Calculated properties

Crystal; Space group; System; Functional; Remark; Highest zone-center phonon frequency [cm-1]; observed
Zr4BN3; Pm-3m, no. 221; -; HSE; without LO-TO splitting; 586; -
Ba2IrZnO6; Fm-3m, no. 225; +2% biaxial strain in the (001) plane; r²SCAN; "not the ground state; without LO-TO splitting"; 726; -
KLaPbF6; P3; -; r²SCAN; without LO-TO splitting; 398; -
CaSc2Rh3; P4/mmm, no. 123; -; r²SCAN; without LO-TO splitting; 301; -
Hg3MgSeTe3; Pmm2, no. 25; -; PET-MAD-S 1.6+D3(BJ) (machine-learned potential); without LO-TO splitting; 257; -
Pb3SnO6; R-3, no. 148; +2% uniaxial strain along [11-20]; r²SCAN; without LO-TO splitting; 658; -
3R-moly disulfide; -; at 1 GPa; PET-MAD-S 1.6+D3(BJ) (machine-learned potential); without LO-TO splitting; 439; MoS2 (P63/mmc) at ambient pressure: highest zone-centre phonon = 470 cm⁻¹ (300 K, infrared reflectivity)
LaPdIn2Si; Imm2, no. 44; -; MACE-MPA-0 (machine-learned potential); without LO-TO splitting; 289; -